When a (102)-oriented surface of kesterite InZn2CuS4 is calculated with r²SCAN, the surface energy γ is 0.56 J/m².
We ran the study of adsorption in HSE06+D4 (starting from r²SCAN's structures) on a (001)-oriented surface of MgAg2SiS4 [I-42m] and found that its adsorption energy ΔE_H calculated with HSE06+D4 is 1.63 eV.
When RbAg2SbS4 [P3221] is calculated with r²SCAN+rVV10, the formation energy per atom is -0.48 eV atom⁻¹.
When Cd5TeSe4 [P3m1] is calculated with HSE06, the theoretical E_gap is 0.86 eV. As measured, CdSe0.8Te0.2 (alloy, P63mc) has a band gap of 1.56 eV (film, optical absorption).
We ran learned potential, on a structure that it relaxed and DFT didn't on a (11-1)-oriented surface of Nb3MnO6 [C2/m] (slab: large) and found that its E_ads of OH (MLIP energy and geometry, no DFT relaxation) is -1.30 eV, its E_ads of OOH (MLIP energy and geometry, no DFT relaxation) is 1.97 eV and its ΔE_ads(OH) − ΔE_ads(OOH) predicted by a machine-learning force field (MLFF) on a structure relaxed by the MLFF rather than DFT is -3.268 eV.
When ordered GeTe0.125Se0.875 [P-1] is calculated with HSE06, the theoretical band gap with SOC is 1.27 eV.
We ran r²SCAN on a (10-10)-oriented surface of Bi2MnEr6 [P-62m] and found that its work function Φ is 3.35 eV.
When the (01-11) surface of Ba3MgTaNbO9 [P3m1] is calculated with r²SCAN, the surface energy γ is 1.16 J/m².